First-principles data

| compound | symmetry | case | method | remark | volume [Å^3/atom] | lab value |
|---|---|---|---|---|---|---|
| Ag1 Al3 Bi2 Se2 | P-4m2 | - | r²SCAN+D4 | - | 27.9 | - |
| Al1 As2 Ga1 Ni10 | I4/mmm | - | PBEsol | - | 11.8 | - |
| Hf2 Mo1 O8 Ti1 | C222 | - | r²SCAN | - | 13.0 | - |
| Li1 Na1 S4 Ta2 | P-3m1 | - | TM | - | 16.3 | - |
| Mo2VSi2 | P4/mbm | +1.2% biaxial strain in the (001) plane | PET-MAD-S 1.6 (machine-learned potential) | - | 14.0 | - |
| bismuth monotelluride (BiTe) | Fm-3m | - | GFN1-xTB (tight binding) | - | 30.6 | volume 33.85 Å³/atom (diffraction) |
| Au5 Fe1 Pd1 Pt1 | Pmm2 | - | r²SCAN | not the ground state | 16.4 | - |
| Au1 In4 Ni7 | P-6m2 | - | r²SCAN | - | 14.5 | - |
| Be1 Cd3 S2 Te2 | R3m | - | HSE06 | - | 27.0 | - |
| Sn4 V1 | I-42m | - | PBEsol | - | 23.6 | - |
| In2Al4P3Sb3 | P3m1 | -1% biaxial strain in the (0001) plane | r²SCAN | - | 26.1 | - |
| Cd4 S1 Se3 | Pmm2 | - | r²SCAN | - | 27.9 | - |